Computed values

Q: What does DFT-PBEsol give for trirutile zinc tantalate?
A: The volume per atom is 11.4 A^3/atom.
Experiment gives ZnTa2O6 (Pbcn) a volume of 11.32 Å³/atom (diffraction).

Task: estimate the r2SCAN0 result for MgO (Fm-3m).
Answer: lattice parameter a 4.175 Å
Experiment gives it a = 4.2 Å (fcc).

Q: What does r2SCAN-L give for Na2SrGeS4 (#161)?
A: The volume per atom is 23.1 A^3/atom.
As measured, it has a volume of 23.15 Å³/atom (296 K, diffraction).

Q: What does r2SCANh give for B2 thallium bromide?
A: The orientation-averaged shear modulus G is 10.3 GPa, the effective isotropic Young modulus Y is 27.0 GPa, the aggregate Poisson's ratio is 0.316, the c11 is 42.3 GPa, the c12 is 15.6 GPa and the c13 is 15.6 GPa.
When TlBr (Pm-3m) is measured, the shear modulus is 8.7 GPa, the Young's modulus is 23 GPa, the Poisson's ratio is 0.33, the C11 is 37.8 GPa (cubic, single crystal, 293 K) and the C12 is 14.58 GPa (cubic, single crystal, 298 K).